HSE predicts that tetragonal MoNi$_{4}$Pt$_{4}$ in I4/mmm has an atomic volume of 13 Å^3/atom.

GGA-PBEsol gives B2 RuV (P = 8 GPa) an atomic volume of 13 Å^3/atom. Measurements on RuV (Pm-3m) at ambient pressure find a volume of 13.50 Å³/atom (diffraction).

MACE-MPA-0 (machine-learned potential) gives orthorhombic KNaNb$_{2}$Se$_{6}$ in Cmm2 an atomic volume of 27 Å^3/atom.

PET-OMat-S (machine-learned potential) gives tetragonal Ba$_{2}$In$_{7}$Sn in P$\bar{4}$m2 (P = 0.5 GPa) an atomic volume of 31 Å^3/atom.

r²SCAN predicts that orthorhombic Ag$_{13}$In$_{3}$ in Amm2 (uniaxial [100] strain of -1%) has an atomic volume of 18 Å^3/atom.

r²SCAN+rVV10 predicts that L10 IrTi has an atomic volume of 15 Å^3/atom. In experiments on it, the volume is 14.74 Å³/atom (diffraction).

r²SCAN gives CoCu3Ni4 in P4/mmm an atomic volume of 11 Å^3/atom.

N12 gives orthorhombic Hg$_{3}$MgSe$_{3}$Te in Pmm2 an atomic volume of 24 Å^3/atom.

GGA-PBEsol predicts that monoclinic MgO$_{16}$P$_{4}$ZnZr$_{2}$ in C2/m has an atomic volume of 12 Å^3/atom.

r²SCAN gives monoclinic Au$_{2}$Ba$_{2}$Zn in C2/m (biaxially strained by +0.8% in the (001) plane) an atomic volume of 31 Å^3/atom.

r²SCAN gives cubic CaHfNaNbO$_{6}$ in F$\bar{4}$3m an atomic volume of 13 Å^3/atom.

PET-OMat-S (machine-learned potential) gives monoclinic CuPt in C2 (biaxially strained by -2.4% in the (100) plane) an atomic volume of 14 Å^3/atom.

HSE predicts that SrMg2Hg2 in I4/mmm (+1.6% biaxial strain in the (100) plane) has an atomic volume of 27 Å^3/atom.

PET-OMat-S (machine-learned potential) predicts that orthorhombic Al$_{2}$MoO$_{8}$Sb in Cmmm (remark: not the ground state) has an atomic volume of 10 Å^3/atom.

HSE06+D3 gives C5H5Cl3Hf in P21/m (at 1.5 GPa) an atomic volume of 14 Å^3/atom.

r²SCAN+D3(BJ) gives orthorhombic FNO in P2$_{1}$2$_{1}$2$_{1}$ (remark: doubtful: it relaxed to a cell whose proportions differ from the given one's by over 8%) an atomic volume of 14 Å^3/atom.